Computed values

tetragonal silver indium selenide
functional: MS2
ΔHf: -0.3 eV/atom
experiment: formation enthalpy = -241.8 kJ/mol

ferroelectric tin thiohypodiphosphate
functional: r2SCAN+D4
ΔHf: -0.4 eV/atom

A15 vanadium-gallium
functional: BLYP
ΔHf: -0.1 eV/atom

orthorhombic SiS2 (space group Ibam)
functional: rVV10
ΔHf: -0.6 eV/atom
experiment: formation enthalpy = -250.6 kJ/mol (298 K)

AlB2-type tantalum diboride (space group P6/mmm)
functional: r2SCAN
ΔHf: -0.7 eV/atom
experiment: formation enthalpy = -209.3 kJ/mol (298 K)

FeGe2 (iron digermanide) (space group I4/mcm)
functional: rev-vdW-DF2
ΔHf: -0.1 eV/atom

GeIr (space group Pnma)
functional: RPBE
ΔHf: -0.3 eV/atom
experiment: formation enthalpy = -66.21 kJ/mol (direct synthesis calorimetry)

Ga3Nb5 (space group I4/mcm)
functional: PBE0
ΔHf: -0.5 eV/atom
experiment: formation enthalpy = -212 kJ/mol (powder, high-temperature direct synthesis calorimetry)

O21Se6Sr4V2 (space group Fdd2)
functional: BEEF-vdW
ΔHf: -1.8 eV/atom

BaSn5 (space group P6/mmm)
functional: HSE06, corrected for spin-orbit coupling
ΔHf: -0.3 eV/atom

AlO8Te2V (space group P21/c)
functional: optB88-vdW
ΔHf: -2.0 eV/atom

EuGeS4Zn (space group Fddd)
functional: HSEsol
ΔHf: -1.1 eV/atom

hexagonal yttrium orthoaluminate (space group P63/mmc)
functional: PBEsol
ΔHf: -3.3 eV/atom
experiment: YAlO3 (perovskite, Pnma): formation enthalpy = -1813.4 kJ/mol (298 K)

anatase titanium dioxide
functional: optB88-vdW
ΔHf: -3.3 eV/atom
experiment: formation enthalpy = -939.7 kJ/mol (anatase, 298 K)

Ni3B (trinickel boride) (space group Pnma)
functional: vdW-DF-cx
ΔHf: -0.3 eV/atom
experiment: formation enthalpy = -88.9 kJ/mol (orthorhombic, 298 K)

Rh2SnTi (space group I4/mmm)
functional: BLYP
ΔHf: -0.6 eV/atom

wurtzite GaN (space group P63mc)
functional: PBEsol
ΔHf: -0.6 eV/atom
experiment: formation enthalpy = -37.7 kcal/mol (N2 equilibrium pressure)

AlB2-type MgB2 (space group P6/mmm)
functional: LAK
ΔHf: -0.1 eV/atom
experiment: formation enthalpy = -13.3 kcal/mol (298 K)

CoLi3MnNiO6 (space group C2)
functional: RPBE
ΔHf: -1.5 eV/atom

PrPt2 (space group Fd-3m)
functional: LAK
ΔHf: -1.1 eV/atom

xenotime yttrium phosphate (space group I41/amd)
functional: HSE06
ΔHf: -3.2 eV/atom

Li2GeO3 (lithium metagermanate) (space group Cmc21)
functional: PBE
ΔHf: -2.0 eV/atom

red bronze KMo3O9 (space group C2/m)
functional: r2SCAN+U
ΔHf: -2.0 eV/atom

cubic titanium tetrabromide
functional: PET-MAD (a learned potential that was trained on r2SCAN), at its own relaxed structure and not DFT's
ΔHf: -1.4 eV/atom
experiment: formation enthalpy = -616.5 kJ/mol (powder, 298.15 K, calorimetry of the direct reaction of titanium with bromine)

half-Heusler HfPdSn (space group F-43m)
functional: BEEF-vdW, with its ensemble's spread
ΔHf: -0.6 eV/atom

2H-tungsten diselenide
functional: revPBE+D3
ΔHf: -0.6 eV/atom
experiment: formation enthalpy = -190 kJ/mol, or -0.64 eV per atom (at 298 K)

KTiO(AsO4) (potassium titanyl arsenate) (space group Pna21)
functional: PBE
ΔHf: -2.1 eV/atom

PrRu4P12 (space group Im-3)
functional: rev-vdW-DF2
ΔHf: -0.7 eV/atom

roaldite (tetrairon nitride)
functional: r2SCAN
ΔHf: -0.1 eV/atom
experiment: formation enthalpy = -2.6 kcal/mol (298 K)

LaB6 (lanthanum hexaboride) (space group Pm-3m)
functional: BEEF-vdW
ΔHf: -0.6 eV/atom
experiment: formation enthalpy = -400 kJ/mol (cubic hexaboride)

CaMg2 (space group P63/mmc)
functional: vdW-DF3-opt2
ΔHf: -0.1 eV/atom
experiment: formation enthalpy = -39.4 kJ/mol (by acid solution calorimetry)

Sr2ZnSn2OS6 (space group P-421m)
functional: LAK
ΔHf: -1.4 eV/atom